First-principles data

| formula | symmetry | system | experiment | method | remark | result |
|---|---|---|---|---|---|---|
| BaSrSnGe | Amm2 | - | - | PET-OMat-S (machine-learned potential) | without LO-TO splitting | highest optical phonon frequency at Γ 163 cm^-1 |
| Pb₃Sn₂S₅ | R-3m | - | - | MS-B86bl | doubtful: the gap is so narrow that the bands may be crossed or inverted | calculated bandgap 0.1 eV |
| InAl2P2As | Cm | - | - | PET-OMAD-S (machine-learned potential) | - | bulk modulus B_0 72 GPa |
| CdCoNiPb | F-43m | constrained to the CdRhNiPb lattice | - | SevenNet-0 (machine-learned potential) | - | lowest q = 0 optical phonon frequency ν_opt (minus sign if imaginary) 39.84 cm^-1 |
| WSTe | P-3m1 | biaxially strained by +2.4% in the (0001) plane | - | rev-vdW-DF2 | - | atomic volume 22 Å³ per atom |
| GaScGe₂O₇ | C2 | - | - | SevenNet-l3i5 (machine-learned potential) | without LO-TO splitting | highest optical phonon frequency at Γ 896 cm^-1 |
| BaAgZn₆ | P4/mmm | - | - | HISS+SOC | - | atomic volume 21 Å³ per atom |
| GeS₂ | Fdd2 | - | volume 24.82 Å³/atom (diffraction) | PBEsol | - | atomic volume 28 Å³ per atom |
| NbAl2 | P6/mmm | - | - | r²SCAN | - | density 5.026 g/cc; mean NN distance 2.656 Å; a-axis lattice constant 4.460 Å; unit cell dimension c 2.817 Å; average distance from the Al site to its 3 nearest neighbors 2.575 Å |
| Mo₂SSe₂Te | Pm | biaxially strained by +1% in the (001) plane | - | HSE06+D3 | - | a-axis lattice constant 5.731 Å; unit cell dimension b 3.317 Å; unit cell dimension c 6.849 Å; density 6.717 g/cc; mean NN distance 2.485 Å; minimum distance from Se to its nearest neighbors 2.511 Å |
| Pd₃In | Pm-3m | (111) biaxial strain, ε_∥ = +1.5%, ε_⊥ = 0 | - | PBEsol | without LO-TO splitting | highest optical phonon frequency at Γ 190 cm^-1 |
| Sr8RuIr3 | Pm-3m | -1% uniaxial strain along [111] | - | LDA | - | atomic volume 29 Å³ per atom |